Computed values

[HSE06] SrMg5Sb4 in P-3m1, temperature: 300: lattice thermal conductivity along c at 300 K by the Boltzmann equation in HSE06 = 1.30 W/(m K)
[HSE06] CsGaS₂-mC16 in C2/c, temperature: 300: lattice thermal conductivity along c at 300 K by the Boltzmann equation in HSE06 = 3.18 W/(m K)
[HSE06] Cd₄Ge₂O₇(O₃) in Imm2, temperature: 300: lattice thermal conductivity along c at 300 K by the Boltzmann equation in HSE06 = 2.79 W/(m K)
[HSE06] CuZn₃InS₅ in P1, temperature: 300: lattice thermal conductivity along c at 300 K by the Boltzmann equation in HSE06 = 10.92 W/(m K)
[HSE06] calcium magnesium orthosilicate olivine, temperature: 300: lattice thermal conductivity along c at 300 K by the Boltzmann equation in HSE06 = 6.75 W/(m K); vs experiment: thermal conductivity = 3.19 W/(m K) (monticellite, 298 K)
[HSE06] Ag₂InAlSe₄ in I-4, temperature: 300: lattice thermal conductivity along c at 300 K by the Boltzmann equation in HSE06 = 1.09 W/(m K)
[HSE06] Mg₃ZnTe₄ in P-43m, temperature: 300: lattice thermal conductivity along c at 300 K by the Boltzmann equation in HSE06 = 11.29 W/(m K)
[HSE06] YAgTe2 in P-421m, temperature: 300: lattice thermal conductivity along c at 300 K by the Boltzmann equation in HSE06 = 1.12 W/(m K)
[HSE06] thorium tellurite in P2₁/c, temperature: 300: lattice thermal conductivity along c at 300 K by the Boltzmann equation in HSE06 = 1.36 W/(m K)
[HSE06] LaGaTeO₆ in P-31c, temperature: 300: lattice thermal conductivity along c at 300 K by the Boltzmann equation in HSE06 = 6.07 W/(m K)
[HSE06] YAlTeO6 in P312, temperature: 300: lattice thermal conductivity along c at 300 K by the Boltzmann equation in HSE06 = 10.57 W/(m K)
[HSE06] CuZn₂AlSe₄ in I-4, temperature: 300: lattice thermal conductivity along c at 300 K by the Boltzmann equation in HSE06 = 7.52 W/(m K)
[HSE06] calcite-type scandium borate in R-3c, temperature: 300: lattice thermal conductivity along c at 300 K by the Boltzmann equation in HSE06 = 17.74 W/(m K); vs experiment: thermal conductivity = 23 W/(m K) (along c, 300 K, absolute steady-state longitudinal heat flow)
[HSE06] magnesium chromate in Cmcm, temperature: 300: lattice thermal conductivity along c at 300 K by the Boltzmann equation in HSE06 = 5.57 W/(m K)
[HSE06] In₂AlAsSe₃ in Cm, temperature: 300: lattice thermal conductivity along c at 300 K by the Boltzmann equation in HSE06 = 3.92 W/(m K)
[HSE06] BiAsO4 in I41/a, temperature: 300: lattice thermal conductivity along c at 300 K by the Boltzmann equation in HSE06 = 1.47 W/(m K)